Calculated properties

Calculations on monoclinic Mg₅Sn₂O₇ (C2/m, no. 12) with optB86b-vdW yield an electron band mass of 0.40 m_e. Calculations on orthorhombic In₃Sn (Cmmm, no. 65) ((010) in-plane biaxial strain of -0.75%) with LDA (remark: without LO-TO splitting) yield a highest-frequency Γ mode without LO–TO splitting of 121 cm-1. With PBE, we obtain for tetragonal PtPdAu₆ (P4/mmm, no. 123) ((001) in-plane biaxial strain of +1.2%) (remark: doubtful) a ΔE vs. the undeformed cell of 0.782 meV atom⁻¹. With r2SCAN, we obtain for tetragonal Mg₂GaVP₄ (I4̄, no. 82) ((100) in-plane biaxial strain of +2%) a calculated energy band gap of 0.2 eV. Calculations on orthorhombic InGaTe₂ (I222, no. 23) with PBE (remark: doubtful: it includes the strain energy of another functional's geometry) yield an E_form of -0.3 eV/atom. With PBEsol, we obtain for cubic LuDyFe₄ (F4̄3m, no. 216) ((001) in-plane biaxial strain of -2.4%) an atomic volume of 14 A^3/atom. Calculations on trigonal BeZn₃S₄ (P3m1, no. 156) with PBEsol yield an E_form of -0.8 eV/atom. Calculations on GeSiO4 (Cmmm) with PBEsol yield a longest O–neighbour distance in the first coordination sphere of 1.925 Å. Calculations on 18H-silicon carbide with Tersoff (force field) yield an atomic volume of 10 A^3/atom. In the lab, SiC (R3m) shows a volume of 10.36 Å³/atom (diffraction). With SevenNet-l3i5 (machine-learned potential), we obtain for rhombohedral ScY₂AlO₆ (R3, no. 146) an elastic stiffness c44 of 69.81 GPa, a Poisson's ratio ν_H in the Hill approximation of 0.309, a longitudinal wave velocity of the polycrystalline aggregate of 7.331 km/s, a v_t (polycrystal) of 3.854 km/s and an elastic Debye temperature θ_D of 553.5 K. Calculations on tetragonal OsFe₂Pt (P4/mmm, no. 123) with SevenNet-l3i5 (machine-learned potential) (remark: doubtful: it relaxed to a cell whose proportions differ from the given one's by over 8%) yield an E_form of 0.0 eV/atom. With SevenNet-0 (machine-learned potential), we obtain for orthorhombic ZrTiSi₄ (Amm2, no. 38) ((001) in-plane biaxial strain of -1.2%) a ΔE vs. the undeformed cell of 3.129 meV atom⁻¹ and a mean in-plane stress σ_∥ (positive = tensile) of -2.683 GPa. With GFN1-xTB (tight binding), we obtain for nevskite (bismuth monoselenide) (P3̄m1, no. 164) an atomic volume of 27 A^3/atom. When BiSe (Fm-3m) is measured, the volume is 26.87 Å³/atom (diffraction). Calculations on monoclinic YScGa₂N₄ (Cm, no. 8) with LDA (remark: doubtful) yield a directional harmonic mean hole mass ⟨1/m_h*⟩⁻¹ of 1.337 m_e. With PBE, we obtain for tetragonal PrCr₄C₄ (P4₂/n, no. 86) a unit cell dimension a of 7.120 Å and a lattice constant c of 3.772 Å. With PBE+D3(BJ), we obtain for monoclinic ScB₂N₃ (Cm, no. 8) an atomic volume of 9 A^3/atom.